We ran vdW-DF2 on KNaFeF₄ [I4mm] (at 3 GPa) and found that its magnetic moment is 0.00 μB/atom. When Cs₂CuScCl₆ [P3̄m1] ((112̄0) in-plane biaxial strain of -1.5%) is calculated with SevenNet-l3i5 (machine-learned potential), the cell volume per atom is 29.3 Å³/atom. We ran PBE on Sb4N3F3 [C2/m] (remark: doubtful: the gap is so narrow that the bands may be inverted) and found that its directional harmonic mean hole mass ⟨1/m_h*⟩⁻¹ is 0.417 m_0. We ran LDA on ScVSe₂Te₂ [P6̄m2] ((0001)-plane biaxial strain: +2%, cell clamped out of plane) and found that its magnetic moment is 0.13 μB/atom. When copper aluminum disulfide [P6₃/mmc] is calculated with SevenNet-l3i5 (machine-learned potential), the E_f is -0.72 eV atom⁻¹. We ran PBEsol on cubic PTO and found that its cell volume per atom is 12.1 Å³/atom. Experiment gives PbTiO3 (P4mm) a volume of 12.63 Å³/atom (diffraction). When InOH [Fddd] is calculated with BLYP, the Hill-averaged shear modulus G_H is 51.69 GPa and the VRH Young's modulus is 131.6 GPa. We ran r²SCAN on fluorite-type cobalt disilicide ((001)-plane biaxial strain: -3%, cell clamped out of plane) and found that its DOS near E_F (about ±0.2 eV) is 0.304 states/eV per atom, its ⟨v_F⟩ is 8.115 10⁵ m/s, its strain energy is 33.23 meV per atom and its mean biaxial stress (tension positive) is -15.19 GPa. When TiWO₅ [I4mm] (at 1.5 GPa) is calculated with vdW-DF-cx, the theoretical E_g^dir is 0.683 eV. When GaIn2BN4 [Cm] is calculated with HSE06@PBE, the theoretical E_g^dir is 1.256 eV. When TaNbCN [Cm] (-2.4% [010] uniaxial strain) is calculated with PBEsol, the DOS near E_F (about ±0.4 eV) is 0.379 states/eV per atom, the strain energy is 9.985 meV per atom and the σ (uniaxial, tension positive) is -12.57 GPa. We ran mBJ on BeZn₂S₂Se [P3m1] (remark: doubtful) and found that its m_e* is 0.28 m_0. When ScIn3Al2N6 [P3m1] (+3% uniaxial strain along [0001]) is calculated with PBEsol, the strain energy is 7.934 meV per atom and the σ (uniaxial, tension positive) is 6.533 GPa. When GeSi₂ [Imma] (at 3 GPa) is calculated with GW (G0W0@PBEsol), the theoretical band gap E_g is 0.88 eV. We ran LDA on Zn4TeSSe2 [P3m1] (-1% biaxial strain in the (0001) plane) (remark: doubtful: the gap is so narrow that the bands may be inverted) and found that its m_e* is 0.11 m_0. We ran LDA on trigonal Se [P3121] (remark: doubtful: it relaxed to a cell whose proportions differ from the given one's by over 8%) and found that its cell volume per atom is 22.8 Å³/atom. Measurements on Se (P3121) find a volume of 27.10 Å³/atom (diffraction). We ran LDA on FeCo₃ [Pmmm] (remark: doubtful: it includes the strain energy of another functional's geometry) and found that its E_f is 0.05 eV atom⁻¹. When ordered Sc₀.₅In₀.₅N [P3̄m1] is calculated with PBE0 (remark: doubtful: it includes the strain energy of another functional's geometry), the total energy with respect to the P3m1-ordered phase is -6.083 meV per atom. We ran PBEsol on A-type yttria [P3̄m1] ((112̄0) in-plane biaxial strain of +3%) and found that its strain energy is 14.23 meV per atom and its mean biaxial stress (tension positive) is 5.822 GPa. When CuFe₇C₂ [P4/mmm] ((001)-plane biaxial strain: -1.5%, cell clamped out of plane) is calculated with LDA, the spin polarization P close to the Fermi level is -21.40 %, the highest spin moment of any atom is 2.916 μ_B and the mean biaxial stress (tension positive) is -10.67 GPa. We ran r²SCAN on HgZnGaSb₂ [P2/m] and found that its DOS near E_F (about ±0.2 eV) is 0.390 states/eV per atom. When willemite-II silicon nitride [I4̄3d] is calculated with r²SCAN (remark: doubtful: it includes the strain energy of another functional's geometry), the ΔE relative to P31c is 96.31 meV per atom. When Hg₂Zn₄Se₅Te [P3m1] is calculated with PBEsol, the E_f is -0.43 eV atom⁻¹. When a two-dimensional (2D) nanosheet of boron nitride is calculated with PBE, the a-axis length is 2.510 angstrom, the mean nearest-neighbour (NN) spacing is 1.449 angstrom and the height difference Δz between the highest and lowest atoms is 0.000 angstrom.